Simulation summary

AM05+U run on monoclinic CuGaSSe in Cc finished: theoretical Eg (direct) = 1.167 eV [measured: CuGaSSe (I-42d): band gap = 2.08 eV (experimental value quoted from Samanta)]
DFT (PBE) run on monoclinic In2AlN3 in C2/m finished: hole eff. mass (directional harmonic avg.) = 0.465 mₑ
AM05 run on hexagonal TaAlCo6 in P-6m2 finished: theoretical band-gap energy = 0.00 eV
PET-OMAD-S (machine-learned potential) run on monoclinic ordered Ge1.5Si1.5N4 in C2, +4.5% biaxial strain in the (100) plane finished: energy relative to the unstrained structure = 38.40 meV atom⁻¹, half-trace of the in-plane stress tensor (compression negative) = 12.96 GPa